Calculated properties

| Crystal | Space group | System | Theory | Remark | Average volume per atom [Å³/atom] | experimental value |
|---|---|---|---|---|---|---|
| cubic F₆LiRb₂Rh | Fm3̄m | - | PET-MAD-S 1.6+D3(BJ) (machine-learned potential) | - | 13.7 | - |
| rhombohedral MgO₆TaTi₂ | R3 | - | GGA-PBEsol | - | 10.5 | - |
| monoclinic Al₄Ga₂N₃P₃ | Cm | +1% (100) biaxial strain | r2SCAN meta-GGA | - | 15.2 | - |
| tetragonal Ag₂MnS₄Si | I4̄2m | ferromagnetic alignment | DFT-LDA | - | 19.9 | - |
| rhombohedral AgInS₂ | R3̄m | - | r2SCAN meta-GGA | - | 19.9 | volume 19.76 Å³/atom (diffraction) |
| ZrFeCo4 | F-43m | - | GAM | - | 13.1 | - |
| monoclinic C₆H₄Br₂O₂Se | Pc | at a pressure of 2 GPa | rVV10 | - | 12.3 | C6H4Br2O2Se (Pc) at ambient pressure: volume 13.96 Å³/atom (120 K, diffraction) |
| Y4Si2SeS | R3m | - | r2SCAN meta-GGA | - | 24.7 | - |
| hexagonal AgSnY | P6₃mc | - | SevenNet-0 (machine-learned potential) | - | 24.2 | - |
| orthorhombic AuCu₂Pd₆Sn₃ | Pmmm | - | BEEF-vdW | - | 16.8 | - |
| trigonal MgMnO₆Te | P312 | at a pressure of 4 GPa | GGA-PBEsol | not the ground state | 10.4 | - |
| orthorhombic CdCu₂GeTe₄ | Ama2 | - | MACE-MPA-0 (machine-learned potential) | - | 30.1 | - |
| Pt5NiAg4 | P4/mmm | - | WC | - | 15.3 | - |
| monoclinic Mo₃ReSe₄Te₄ | Pm | - | rev-vdW-DF2 | - | 22.7 | - |
| hexagonal FeSb₂Ta₆ | P6̄2m | - | GGA-PBEsol | - | 17.6 | - |
| tetragonal BiLaS | P4/nmm | -0.8% (001) biaxial strain | r2SCAN meta-GGA | - | 27.8 | - |
| trigonal CdHg₂SeTe₂ | P3m1 | - | Stillinger-Weber (force field) | - | 31.7 | - |
| trigonal As₂Ba₃S₈ | P3̄m1 | - | PET-MAD-S 1.6+D3(BJ) (machine-learned potential) | - | 26.4 | - |
| orthorhombic CuNiRu | Imm2 | at a pressure of 10 GPa | PET-MAD-S 1.6 (machine-learned potential) | - | 11.4 | - |
| rhombohedral Br₆PdSr | R3̄ | under uniaxial strain of +1% in the [11̄00] direction | DFT-LDA | - | 27.7 | - |
| cubic CoGaNbRu | F4̄3m | - | MS-PBEl | - | 14.0 | - |
| orthorhombic As₂W | Cmc2₁ | under uniaxial strain of -0.5% in the [001] direction | GGA-PBEsol | - | 16.8 | - |
| hexagonal AsBaCaH | P6₃mc | - | PBEsol+D3 | - | 26.6 | - |
| ZnO | R3m | -3% biaxial strain in the (10-10) plane | r2SCAN meta-GGA | - | 11.6 | unstrained ZnO (P63mc): volume 11.90 Å³/atom (298 K, diffraction) |
| Cr4RhPt | F-43m | - | PET-OMat-S (machine-learned potential) | - | 12.6 | - |
| cubic InN₂Zr | Fd3̄m | - | GGA-PBEsol | - | 12.3 | - |
| tetragonal Hf₂Si | I4/mcm | - | r2SCAN meta-GGA | - | 18.5 | - |
| cubic Ga₆K | Pm3̄m | - | r2SCAN meta-GGA | - | 30.6 | - |
| trigonal Li₂NaO₉Ta₃ | P3̄m1 | - | GGA-PBEsol | - | 12.3 | - |
| ZrMoWO8 | Cm | at 6 GPa | MACE-MPA-0 (machine-learned potential) | - | 13.6 | - |
| Ca5Ir3S12 | P-62m | +0.8% uniaxial strain along [1-100] | HSE06 hybrid DFT | - | 20.1 | - |
| cubic BiCs₂I₆In | Fm3̄m | -3% (111) biaxial strain | PET-OMAD-S (machine-learned potential) | - | 46.8 | - |